First-principles data

copper cobaltite (CuCo2O4) (space group I41/amd) by r2SCAN+U → volume per atom 9.2 A^3/atom
Pb3Sn (space group P63/mmc) by r2SCAN+rVV10 → volume per atom 29.4 A^3/atom
Tl2MgTe2 (space group P-3m1) by r2SCAN+rVV10 → volume per atom 31.8 A^3/atom
Mg3B2O2 (space group R-3m) by rev-vdW-DF2 → volume per atom 9.6 A^3/atom
NaCaAt3 (space group R3c) by r2SCAN → volume per atom 42.9 A^3/atom
Hf2TaRe3 (space group P4332) by r2SCAN → volume per atom 17.7 A^3/atom
chalcopyrite-type CuPN2 by r2SCAN → volume per atom 9.6 A^3/atom
ordered AcZrTa0.5Nb0.5O6 (space group P2) by PBE0 → volume per atom 15.0 A^3/atom
Fe3Rh2 (space group I4/mmm) by r2SCAN → volume per atom 13.1 A^3/atom
ZnGa4ON4 (space group R3m) by r2SCAN → volume per atom 11.5 A^3/atom
Ti2GaC (space group R-3m) by PBEsol → volume per atom 13.3 A^3/atom
gamma-BiB3O6 (space group P21/c) by r2SCAN → volume per atom 9.1 A^3/atom [experimental value: BiB3O6 (C2): volume 11.13 Å³/atom (diffraction)]